Calculated properties

Q: What does r2SCAN+D3(BJ) give for C26H26Br2N2S3 (P-1, No. 2) (remark: doubtful: it includes the strain energy of another functional's geometry)?
A: The ΔHf is -0.06 eV atom⁻¹.

Q: What does GGA-PBEsol give for AuCuAg12 (Cmmm, No. 65) (+1% axial strain in the [100] direction)?
A: The density of states within about 0.4 eV of the Fermi energy is 0.264 states/eV per atom.

Task: estimate the SevenNet-0 (machine-learned potential) result for NbNaCs2OH5 (I4mm, No. 107).
Answer: V/N 20.3 Å3/atom

Task: estimate the GGA-PBEsol result for Ag2SiO3 (P212121, No. 19) (biaxially strained by -0.75% in the (001) plane).
Answer: V/N 13.1 Å3/atom
In experiments on unstrained Ag2SiO3 (P212121), the volume is 13.35 Å³/atom (diffraction).

Task: estimate the r²SCAN result for VNbCaO6 (Cm, No. 8) (+3% shear, axes [010] and [100]).
Answer: median of the optical transition energies 6.650 eV, E(ε) − E(0) 1.931 meV/atom and shear stress τ 1.577 GPa

Task: estimate the HSE result for RbCs3OI2 (Immm, No. 71) (biaxially strained by +2% in the (001) plane, cell otherwise fixed).
Answer: calculated VBM–CBM gap 2.02 eV

Task: estimate the r²SCAN result for CrTiN2 (Cm).
Answer: density of states within about 0.4 eV of the Fermi energy 0.263 states/eV per atom and maximum local spin moment 2.323 Bohr magnetons

Q: What does r²SCAN give for ZnBeGe2N4 (Ama2, No. 40)?
A: The orientationally averaged effective hole mass (harmonic average) is 1.272 m₀ and the ΔE vs. I-4 order is 68.87 meV/atom.

Task: estimate the GGA-PBEsol result for ZnS (P63mc) (at 10 GPa).
Answer: V/N 17.4 Å3/atom
Measurements on ZnS (16-layer polytype, P63mc) at ambient pressure find a volume of 19.78 Å³/atom (diffraction).

Q: What does SevenNet-l3i5 (machine-learned potential) give for AlCoSc2O6 (R3, No. 146)?
A: The frequency of the lowest Γ-point optical mode (negative values denote imaginary frequencies) is 135.7 cm⁻¹.

Q: What does HSE give for Li2Pt2La4In7Mg (P1, No. 1) (biaxially strained by -1% in the (001) plane)?
A: The density of states within about 0.4 eV of the Fermi energy is 0.508 states/eV per atom.

Task: estimate the ωB97X result for AgCaSb (Pnma, No. 62) (biaxially strained by +1.5% in the (001) plane).
Answer: calculated VBM–CBM gap 4.29 eV